Computed values

compound & symmetry & system & functional & result & expt. \\
\hline
GeHf₃ & Pm3̄m & - & r²SCAN & theoretical VBM–CBM gap 0.0 eV & GeHf3 (P42/n): band gap = 0 eV (metallic, no gap) \\
PbS₈Zr₄ & R3̄m & - & r²SCAN & shear elastic modulus 28 GPa; modulus of elasticity in tension 69 GPa & - \\
Al₄Ga₄Sb₆SnTe & F4̄3m & treated as non-magnetic & r2SCAN+rVV10 & volume 29 Å3/atom & - \\
Ga₃RuTb (100) surface & Pm3̄m & - & r²SCAN & E_surf 1.5 J m⁻² & - \\
L21 Au₂InSc & - & - & GGA-PBEsol & B0 121 GPa & - \\
AlSc₂Si & Amm2 & - & r²SCAN & volume 20 Å3/atom & - \\
C₄Ta₅ & C2/m & - & r²SCAN & volume 12 Å3/atom & - \\
AlCuMg₂S₄ & I4̄2m & - & r²SCAN & depth of the hole polaron level 0.40 eV; self-trapped hole (STH) binding energy 0.17 eV & - \\